crystal & symmetry & system & method & remark & result & experimental value \\
\hline
CsLaCdS3 & Cmcm & - & LDA & - & formation enthalpy -1.57 eV/atom & - \\
UAuSn & P63/mmc & - & MACE-MPA-0 (machine-learned potential) & - & formation enthalpy -0.22 eV/atom & - \\
potassium indium oxide KInO2 & P63/mmc, no. 194 & - & DD-RSH-CAM & - & calculated band-gap energy 5.01 eV & - \\
ordered Mo0.5W0.5Fe3 & Amm2, no. 38 & 1 + 1 superlattice & TM & - & magnetic moment 1.44 Bohr magnetons per atom & - \\
AuCO3 & R-3c, no. 167 & - & PBEsol & - & DOS within ~0.4 eV of EF 0.513 states/eV per atom & - \\
Pt2Si & I4/mmm & - & PBEsol & - & formation enthalpy -0.75 eV/atom & formation enthalpy = -190 kJ/mol (298.15 K, calorimetry) \\
YScC3N6 & P21/m, no. 11 & 2 + 2 superlattice & PBEsol & - & strong-absorption onset (α = 10 μm⁻¹) 3.223 eV; reflectivity at 589 nm 20.63 %; index of refraction n for 589 nm light 2.664; extinction coefficient κ (λ = 589 nm) 0.000; index of refraction n for 193 nm light 1.816; extinction coefficient κ (λ = 193 nm) 1.282 & - \\
InSeH & Pm & - & rev-vdW-DF2 & - & formation enthalpy -0.31 eV/atom & - \\
MoNi3Cu2Pd2 intermetallic & Pm, no. 6 & 2 + 2 superlattice & r²SCAN+rVV10 & - & DOS within ~0.4 eV of EF 0.923 states/eV per atom & - \\
V3Cr3Sn2 & R32 & 1 + 1 superlattice & SevenNet-0 (machine-learned potential) & - & θD from the mean sound velocity 278.4 K & - \\
magnesium hafnium carbide MgHf2C & R-3m, no. 166 & - & r²SCAN+SOC & - & DOS within ~0.4 eV of EF 0.422 states/eV per atom & - \\
chalcopyrite ZnGeAs2 & - & - & PBEsol+D3(BJ) & doubtful: it includes the strain energy of another functional's geometry & formation enthalpy -0.07 eV/atom & formation enthalpy = -73.2 kJ/mol \\